Computed values

Crystal  Symmetry  Case  experimental value  Method  Remark  Result
NaFeO6I  P312  (11-20) surface, 7.5 Å film  -  vdW-DF2  -  largest single-site spin moment (m_max) 1.663 Bohr magnetons
AuNiSb  F-43m  (110) surface, 10.6 Å film  -  DFT (LDA)  -  work function 5.12 eV
PbSnTe2 (11-20)  R-3m  9.0 Å thick  -  DFT (r2SCAN)  -  calculated direct gap E_g,dir 0.937 eV
BaZn2AlGe  C2  -  -  DFT-PBEsol  -  density of electronic states g(E) within roughly 0.4 eV on either side of the Fermi level 0.317 states/eV per atom
RhAsP  P21  -  -  PET-OMat-S+D3(BJ) (machine-learned potential)  -  incompressibility 161 GPa
ScAl3Te6  R3  -  -  DFT-PBEsol  doubtful: the gap is so narrow that the bands may be crossed or inverted  calculated bandgap 0.11 eV
In5Al  Fmmm  Ge substituting for Al, 1 in 4  -  DFT-PBEsol  doubtful: the cells may differ in a second way, such as a distortion that only some of them made, so their differences needn't come from the stated change  substitution energy E_sub 0.07 eV
Cl6IrLiNa2  R3  neutral Vac_{Li}, 40-atom host supercell  -  hybrid DFT (HSE06)  -  calculated maximum gap around the Fermi energy 3.307 eV; calculated E_gap (HOMO-LUMO) 0.000 eV; total spin magnetic moment of the cell 1 Bohr magnetons; largest single-site spin moment (m_max) 0.207 Bohr magnetons
Pt7V (100)  I4/mmm  3.9 Å thick  -  DFT (LDA)  -  density of electronic states g(E) within roughly 0.2 eV on either side of the Fermi level 1.197 states/eV per atom; largest single-site spin moment (m_max) 0.001 Bohr magnetons
MoPtRh  I4mm  -  -  DFT (r2SCAN)  -  enthalpy of formation -0.27 eV atom⁻¹
Ba4BiI5 (100)  Immm  10.3 Å thick  -  BEEF-vdW  -  E_vac − E_VBM 3.48 eV
RbSrCl2Br  P4/mbm  (101) surface, 4.7 Å film  -  hybrid DFT (HSE06)  -  calculated bandgap 5.33 eV
WZn3Zr4 (110)  P4/mmm  11.8 Å thick  -  DFT-PBEsol  -  surface formation energy 1.96 J/m2
AgCl6InRb (100)  C2  10.4 Å thick  -  PET-OMat-S (machine-learned potential)  -  surface formation energy 0.09 J/m2
ordered LaNiSb0.5P0.5  P-6m2  neutral Sb_{P}, supercell size: 24 atoms, reference: pure elements  -  DFT (r2SCAN)  -  E_f 0.81 eV
H2Na2Ni3O10P2  P-1  As_{O} (site 3 of 4), site fraction 1/20  -  GAM  -  total spin magnetic moment of the cell 11 Bohr magnetons; largest single-site spin moment (m_max) 1.566 Bohr magnetons
Ca4Ni4OF23  P1  -  -  DFT (r2SCAN)  -  a 7.429 Å; b-axis length 7.447 Å; lattice constant c 7.473 Å
FeHfIrTi (110)  F-43m  8.8 Å thick  -  DFT-PBEsol  -  work function 4.38 eV
Cu2I4Mg  I-42m  -  -  GFN1-xTB (tight binding)  -  incompressibility 20 GPa
SeZr3  I-4  -  -  DFT (r2SCAN)  -  a 11.10 Å; lattice constant c 5.393 Å; calculated density 7.047 g/cc; mean NN distance 2.767 Å; smallest interatomic separation 2.756 Å
wurtzite SZn  -  W_{Zn}, site fraction 1/18  -  hybrid DFT (HSE06)  -  a 3.840 Å; lattice constant c 6.287 Å; mean distance between the dopant and its 4 nearest neighbours 2.354 Å; ΔV/V (per-atom volumes) 0.457 %
Ga8RuU2  P4/mmm  -  a = 4.293, c = 11.059 Å (diffraction)  DFT-PBEsol  not the ground state  a 4.249 Å; lattice constant c 10.88 Å
Ga3NP2  I-4m2  neutral Ga interstitial, 30-atom cell  -  mTASK  -  calculated maximum gap around the Fermi energy 0.630 eV; calculated E_gap (HOMO-LUMO) 0.307 eV
Mg5SeSrTe5  Cm  -  -  DFT-PBEsol  -  volume 26.5 Å3/atom